First-principles data

LDA (VWN) run on trigonal CrBr2 [P-3m1, trigonal] finished: theoretical bandgap = 0.00 eV
mBJ run on tetragonal Pb2HfTiO6 [P4/mmm, tetragonal] finished: theoretical bandgap = 3.08 eV
HSE03 run on NaCl-type AlP finished: theoretical bandgap = 0.00 eV; vs observed: AlP (F-43m): band gap 2.45 eV (300 K, indirect)
RPBE run on monoclinic Ge8SSe7 [Cm, monoclinic] finished: theoretical bandgap = 0.76 eV
PBE run on antiperovskite Mn3PdN [Pm-3m], spins alternating (111) planes finished: theoretical bandgap = 0.00 eV
LDA run on cubic NiO2 [Fd-3m, cubic], biaxially strained by -3% in the (001) plane finished: theoretical bandgap = 0.97 eV
PW91 run on SnC3 [P-4m2], -0.8% uniaxial strain along [001] finished: theoretical bandgap = 0.52 eV
r2SCAN+SOC run on orthorhombic HfTi2NbSi4 [Pmmm, orthorhombic], biaxially strained by +2.4% in the (001) plane finished: theoretical bandgap = 0.00 eV
LDA run on beta-CdH2O2 finished: theoretical bandgap = 1.54 eV; vs observed: CdH2O2 (P-3m1): band gap 4.45 eV (nanostructure, 40 nm, optical absorption)
PBE run on hexagonal CdSe, +1.5% axial strain in the [11-20] direction finished: theoretical bandgap = 0.69 eV; vs observed: unstrained CdSe (hexagonal, P63mc): band gap 1.7 eV
AM05 run on trigonal GeZn3O4 [P3m1, trigonal] finished: theoretical bandgap = 0.61 eV
HSE06@PBE run on monoclinic In2GaAl3P6 [Cm, monoclinic], +1% axial strain in the [010] direction finished: theoretical bandgap = 2.18 eV
HSE06@PBE run on Ga3TeS2, 2D sheet, uniaxially strained in-plane by +3%, normal to a shortest lattice vector finished: theoretical bandgap = 2.13 eV
PBEsol run on trigonal Al3P2As [P3m1, trigonal] finished: theoretical bandgap = 1.43 eV
vdW-DF-cx run on rhombohedral In2GaAlO6 [R3, rhombohedral], +0.75% shear deformation between [1-100] and [0001] finished: theoretical bandgap = 1.87 eV
WC run on one-dimensional long-period superstructure PdCu3 [P4/mmm], at 3 GPa finished: theoretical bandgap = 0.00 eV; vs observed: PdCu3 (Fm-3m) at ambient pressure: band gap 0 eV (a metal, no gap)
r2SCAN+SOC run on tetragonal Pb3Sn [P-4m2, tetragonal] finished: theoretical bandgap = 0.00 eV
WC run on HfZr2S6, 2D sheet finished: theoretical bandgap = 1.04 eV
PBEsol run on K2TaSbO6 [R-3], on the lattice of Ag2TaSbO6 finished: theoretical bandgap = 3.46 eV
r2SCAN+rVV10 run on In4Al2AsSb5 [P3m1] finished: theoretical bandgap = 0.00 eV
PW91 run on monoclinic ZnAl2P2I2 [C2, monoclinic], biaxially strained by -1% in the (001) plane finished: theoretical bandgap = 1.17 eV
LDA run on rhombohedral MoAsI [R3m, rhombohedral], -1% axial strain in the [1-100] direction finished: theoretical bandgap = 0.00 eV
rev-vdW-DF2 run on monoclinic CdAsTe3 [C2/m, monoclinic], biaxially strained by -2% in the (001) plane finished: theoretical bandgap = 0.00 eV
HSE06 run on trigonal Si2GeSn [P3m1, trigonal], biaxially strained by +1.5% in the (0001) plane finished: theoretical bandgap = 0.00 eV